First-principles data

We ran DFT-PBEsol on Ni3Cu3Sn2 [#6] and found that its formation energy per atom is -0.12 eV atom⁻¹.
We ran DFT (r2SCAN) on β-tin nitride and found that its lowest optical phonon frequency at Γ (imaginary shown as negative) is 61.98 1/cm.
We ran PBE+D2 on Ni2PI [P-6m2] and found that its mean density of states in a window of roughly ±0.2 eV centred on E_F is 0.824 states/eV per atom and its average Fermi velocity is 3.468 10⁵ m/s.
We ran DFT-PBE on MoTaAs3 [#12] (ε_[100] = -1%, uniaxial) and found that its mean density of states in a window of roughly ±0.2 eV centred on E_F is 0.414 states/eV per atom, its energy difference ΔE with respect to the unstrained lattice is 0.773 meV atom⁻¹ and its uniaxial tensile stress (negative in compression) is -1.445 GPa.
When a nanosheet of gallium telluride is calculated with HSE06@PBE, the ionization potential is 5.67 eV.
When CaMg4Co [Cmmm] is calculated with DFT-PBE, the formation energy per atom is 0.06 eV atom⁻¹.
When Li5AgO2S [P4/mmm] (+0.75% uniaxial strain along [100]) is calculated with DFT-PBEsol, the unit-cell parameter c is 8.096 Å, the D_calc is 2.941 g/cm³, the average nearest-neighbor distance ⟨d_NN⟩ is 2.015 Å, the minimum first-shell distance around Li is 1.919 Å, the maximum first-shell bond length around lithium is 2.027 Å and the mean transverse normal strain is -0.120 %.
When CdPbAs2 [#115] (at p = 4 GPa) is calculated with DFT (LDA) (remark: doubtful), the mean density of states in a window of roughly ±0.2 eV centred on E_F is 0.150 states/eV per atom.
When TiMoSe2S2 [#187] ((0001)-plane biaxial strain: -2%) is calculated with PBE+D3(BJ), the unit cell dimension a is 3.207 Å, the unit-cell parameter c is 12.43 Å, the D_calc is 5.488 g/cm³, the average nearest-neighbor distance ⟨d_NN⟩ is 2.463 Å, the minimum first-shell distance around Se is 2.514 Å and the maximum first-shell bond length around selenium is 2.514 Å.
We ran DFT-PBEsol on Ni3Al4 [#12] (ε_[010] = +0.5%, uniaxial) and found that its maximum first-shell bond length around aluminum is 2.495 Å.
When Al4GaP4Sb [#8] is calculated with DFT-PBE, the unit cell dimension a is 20.77 Å, the unit-cell edge length b is 3.992 Å, the unit-cell parameter c is 5.630 Å, the D_calc is 3.128 g/cm³, the average nearest-neighbor distance ⟨d_NN⟩ is 2.411 Å and the angle between the a and c axes of the conventional cell is 105.7 °.
When PtTe [R-3m] (+0.5% biaxial strain in the (0001) plane) is calculated with DFT-PBE, the mean density of states in a window of roughly ±0.2 eV centred on E_F is 0.487 states/eV per atom and the average Fermi velocity is 7.727 10⁵ m/s.
When Pb5S3Te2 [#166] ((0001)-plane biaxial strain: +1.6%) is calculated with DFT-PBEsol, the unit cell dimension a is 4.394 Å, the unit-cell parameter c is 51.95 Å, the D_calc is 7.957 g/cm³, the average nearest-neighbor distance ⟨d_NN⟩ is 3.030 Å, the minimum first-shell distance around Te is 3.201 Å and the maximum first-shell bond length around tellurium is 3.204 Å.
We ran PET-OMat-S+D3(BJ) (machine-learned potential) on CsInP2S6 [#44] and found that its isotropic shear modulus μ (Hill approximation) is 8.35 GPa, its VRH Young's modulus is 20.59 GPa, its isotropic Poisson ratio (VRH) is 0.232, its longitudinal sound speed in the polycrystalline material is 2.764 km/s, its isotropic aggregate V_S is 1.632 km/s and its Θ_D (elastic) is 180.4 K.
When Cu2FeSiTe4 [#42] is calculated with PBE+U, the net magnetization is 0.00 μ_B/atom.
When SiSeBr2 [#12] is calculated with DFT-PBE (remark: doubtful: it includes the strain energy of another functional's geometry), the formation energy per atom is -0.13 eV atom⁻¹.
We ran DFT-PBE on TaNbP2 [#44] and found that its formation energy per atom is -1.01 eV atom⁻¹.
We ran DFT-PBEsol on Zr4Cr3N7 [#12] (ε_[100] = -2%, uniaxial) and found that its maximum first-shell bond length around zirconium is 2.284 Å and its mean transverse normal strain is 0.470 %.
When WZ aluminum arsenide ((0001)-plane biaxial strain: -3%) is calculated with DFT-PBEsol, the perpendicular strain ε_⊥ along the (0001) normal is 1.572 %.
When InVN2Cl2 [#8] (-3% biaxial strain in (100), no Poisson relaxation) is calculated with DFT (LDA), the energy difference ΔE with respect to the unstrained lattice is 16.28 meV atom⁻¹ and the half-trace of the in-plane stress tensor (compression negative) is -5.486 GPa.
When Ba2TiRuO6 [#225] is calculated with PBE+rVV10L, the net magnetization is 0.20 μ_B/atom.
We ran DFT-PBEsol on Ru2NbCN2 [#6] and found that its D_calc is 8.671 g/cm³, its average nearest-neighbor distance ⟨d_NN⟩ is 1.966 Å, its unit cell dimension a is 4.794 Å, its unit-cell edge length b is 2.845 Å, its unit-cell parameter c is 5.181 Å and its angle between the a and c axes of the conventional cell is 114.8 °.
We ran DFT (r2SCAN) on Ba2Si3Ge [#21] (remark: doubtful: it includes the strain energy of another functional's geometry) and found that its formation energy per atom is -0.41 eV atom⁻¹.
When iron platinum [#221] is calculated with AM05 (remark: not the ground state), the volume is 13.7 A^3/atom. In experiments on FePt (P4/mmm), the volume is 13.80 Å³/atom (diffraction).
We ran DFT-PBEsol on Na2Cu2TeO6 [#12] (ε_[001] = +1%, uniaxial) and found that its volume is 12.5 A^3/atom. As measured, unstrained Na2Cu2TeO6 (C2/m) has a volume of 12.23 Å³/atom (200 K, diffraction).
We ran rev-vdW-DF2 on MoWO5 [I4mm] (at 20 GPa) and found that its calculated band gap E_g is 0.00 eV.
We ran PBE+U on copper monosulfide [#131] and found that its volume is 18.3 A^3/atom. In the lab, CuS (P63/mmc) shows a volume of 16.82 Å³/atom (55 K, diffraction).
When MgCo4O5 [I-4m2] is calculated with rigid-ion Morse (force field), the incompressibility is 119 GPa.
We ran DFT-PBEsol on ScZrC2 [#166] (in the unit cell of ScTiC2) and found that its mean density of states in a window of roughly ±0.2 eV centred on E_F is 0.387 states/eV per atom and its average Fermi velocity is 6.577 10⁵ m/s.
We ran DFT-PBEsol on α-GeTe [R3m] (remark: without LO-TO splitting) and found that its highest phonon wavenumber at q = 0 (without LO–TO splitting) is 119 1/cm. When it is measured, the highest zone-centre phonon is 127 cm⁻¹ (rhombohedral ferroelectric, Raman scattering).
When a sheet of Hf2ZrTiN4Br4 (+0.75% biaxial strain in its plane) is calculated with PET-OMat-S+D3(BJ) (machine-learned potential), the energy difference ΔE with respect to the unstrained lattice is 1.499 meV atom⁻¹ and the average in-plane stress σ_2D (+ tensile, − compressive) is 1.320 N/m.
When Na3SbSeS3 [R3m] is calculated with DFT (r2SCAN), the average electron effective mass is 0.83 m_0.